Computed values

Crystal  Symmetry  Case  measured  Theory  Remark  Magnetization M [μB per atom]
Sn₂AlGaCo₄  Pmmm, orthorhombic  -  -  DFT-PBEsol  -  0.31
tetragonal Heusler FeRh₂Sb  -  -  FeRh2Sb (phase not stated): saturation moment per atom = 0.7 μB (77 K, in 7 kOe)  DFT (LDA)  -  0.81
Al₂Co₃Sr  P6/mmm, hexagonal  -  -  vdW-DF  -  0.33
Co5IrNi3  P31m  -  -  DFT (r2SCAN)  -  1.35
Zr₂VSe₅S  Cm, monoclinic  -  -  rVV10  -  0.12
NiCr₂  Fd-3m, cubic  fixed Cr₂Ir cell  -  LDA (VWN)  -  0.00
NiAg₂Co₃  C2/m, monoclinic  -  -  DFT (r2SCAN)  -  1.01
CrHf₂N  Immm, orthorhombic  fixed Hf₂TiN cell  -  DFT (r2SCAN)  -  0.56
BaCe2Se3  P-3m1  -  -  optB86b-vdW  -  0.36
YMn2GeSi  I4mm  -  -  hybrid DFT (HSE06)  -  1.58
GaMn₂Ti  Fm-3m, cubic  +2.4% biaxial (001) strain at constant perpendicular cell length  -  DFT-PBEsol  doubtful  0.74
NiCuO₂  C2/m, monoclinic  -  -  PBEsol+U  -  0.25
GaCo₂Y₃  P4/mmm, tetragonal  -2.25% biaxial (001) strain at constant perpendicular cell length  -  r2SCAN+rVV10  doubtful  0.23
Sm2Ag2ZnHgGa4  C222  -  -  PBEsol+SOC  -  1.15
inverse Heusler GaNiFe₂  -  -  saturation moment per atom = 1.222 μB (inverse Heusler, Hg2CuTi type, SQUID magnetometry)  optB88-vdW  -  1.19
Co₂La₂O₃S₂  I4/mmm, tetragonal  -  -  WC  not the ground state  0.64
MoTeS₄  P2/m, monoclinic  -  -  PBEsol+SOC  -  0.33
CuAcTeO₆  P312, trigonal  -  -  DFT-PBEsol  -  0.22
L11 NiCu  R-3m, rhombohedral  -  -  DFT (LDA)  doubtful  0.04
CaCrF6  R-3  -  -  DFT (r2SCAN)  -  0.25
TaCo2Al  Fm-3m  -1.5% biaxial strain in the (001) plane  unstrained TaCo2Al (Fm-3m): saturation moment per atom = 0.375 μB  M06-SX  -  0.50
AlNiCoTi  F-43m, cubic  -  -  DFT (r2SCAN)  -  0.50
Cu3Au-type Pt₃V  -  under uniaxial strain of +1% in the [111] direction  unstrained Pt3V (Pm-3m): saturation moment per atom = 0.025 μB (4.2 K, high-field magnetization to 150 kOe)  DFT (r2SCAN)  doubtful  0.33
CrCoCu₂O₄  C2/m, monoclinic  (001) plane strained biaxially by -2.4%  -  hybrid DFT (HSE06)  -  0.00
cuprous chromite (CuCrO₂)  Cmcm, orthorhombic  external pressure of 3 GPa  -  TASK  -  0.00
PdFe₄Ta  F-43m, cubic  -  -  HISS  -  1.71
Co2Si  P-62m  -  -  BEEF-vdW  -  0.59
HfMnPt2  I4/mmm  -  -  PBEsol+SOC  -  0.92
Fe₃Cd₂Si  R-3m, rhombohedral  +2.4% biaxial (0001) strain at constant perpendicular cell length  -  mBEEF  -  1.26
Al₈CoFeTi₂  I4/mmm, tetragonal  fixed Mn₂FeCoAl₈ cell  -  WC  -  0.06
AlAg₂Eu₂  Immm, orthorhombic  -  -  PBEsol+U  -  2.89
V₂NbS₆  R-3, rhombohedral  -  -  HSEsol  -  0.33